{"compound": "rocksalt strontium monoxide", "method": "SevenNet-0 (machine-learned potential)", "remark": "without LO-TO splitting", "top zone-centre optical mode [cm-1]": 194, "observed": "highest zone-centre phonon 227 cm⁻¹ (infrared dielectric response)"}
{"compound": "SiGe", "space_group": "Amm2", "system": "+2.4% biaxial strain in the (100) plane, other dimensions held", "method": "Tersoff (force field)", "remark": "without LO-TO splitting", "top zone-centre optical mode [cm-1]": 461, "observed": "Si0.5Ge0.5 (diamond-type random alloy, Fd-3m): highest zone-centre phonon 490 cm⁻¹ (film, 300 K, Raman scattering)"}
{"compound": "rock-salt TaC", "space_group": "Fm-3m", "method": "revPBE", "remark": "without LO-TO splitting", "top zone-centre optical mode [cm-1]": 533}
{"compound": "trigonal ordered In0.5Al0.5N", "space_group": "P3m1", "method": "SevenNet-0 (machine-learned potential)", "remark": "without LO-TO splitting", "top zone-centre optical mode [cm-1]": 666}
{"compound": "tetragonal ordered NiGe0.5Si0.5", "space_group": "P4/mmm", "method": "MACE-MPA-0 (machine-learned potential)", "remark": "without LO-TO splitting", "top zone-centre optical mode [cm-1]": 319}
{"compound": "rocksalt muriate of potash", "space_group": "Fm-3m", "system": "at a pressure of 8 GPa", "method": "MACE-MPA-0 (machine-learned potential)", "remark": "without LO-TO splitting", "top zone-centre optical mode [cm-1]": 217, "observed": "KCl (Fm-3m) at ambient pressure: highest zone-centre phonon 145.4 cm⁻¹"}
{"compound": "Pb3SnS2Se2", "space_group": "Pmmm", "method": "revPBE", "remark": "without LO-TO splitting", "top zone-centre optical mode [cm-1]": 185}
{"compound": "spinel MgY2Se4", "method": "GGA-PBE", "remark": "without LO-TO splitting", "top zone-centre optical mode [cm-1]": 239}
{"compound": "trigonal vanadium(IV) sulfide (VS2)", "space_group": "P-3m1", "method": "LDA", "remark": "without LO-TO splitting", "top zone-centre optical mode [cm-1]": 458, "observed": "highest zone-centre phonon 390 cm⁻¹ (powder, 5 K, far-infrared absorption in a CsI pellet)"}
{"compound": "trigonal carborundum (SiC)", "space_group": "P3m1", "method": "GFN1-xTB (tight binding)", "remark": "without LO-TO splitting", "top zone-centre optical mode [cm-1]": 830, "observed": "SiC (3-layer polytype, F-43m): highest zone-centre phonon 795 cm⁻¹ (Raman)"}
{"compound": "L10 ZnPd", "system": "uniaxial strain ∥ [100]: +2%", "method": "r²SCAN", "remark": "without LO-TO splitting", "top zone-centre optical mode [cm-1]": 201}
{"compound": "dhcp copper", "system": "+1.5% axial strain along [11-20] at fixed cross-section", "method": "PET-OMat-S (machine-learned potential)", "remark": "without LO-TO splitting", "top zone-centre optical mode [cm-1]": 240}
{"compound": "tetragonal Al6WTi", "space_group": "P4/mmm", "system": "ε_biax = -0.8% in the (001) plane", "method": "PET-OMAD-S (machine-learned potential)", "remark": "without LO-TO splitting", "top zone-centre optical mode [cm-1]": 376}
{"compound": "tetragonal Au2Ti", "space_group": "I4/mmm", "system": "ε_biax = +0.8% in the (001) plane", "method": "r²SCAN", "remark": "without LO-TO splitting", "top zone-centre optical mode [cm-1]": 222}
{"compound": "rhombohedral ordered W0.8Mo0.2", "space_group": "R-3m", "method": "PET-OMAD-S (machine-learned potential)", "remark": "without LO-TO splitting", "top zone-centre optical mode [cm-1]": 231}
{"compound": "BCT-zinc monoxide", "method": "GGA-PBEsol", "remark": "without LO-TO splitting", "top zone-centre optical mode [cm-1]": 572, "observed": "ZnO (P63mc): highest zone-centre phonon 552 cm⁻¹ (the silent B1 mode, at 10 K, by inelastic neutron scattering, on a single crystal)"}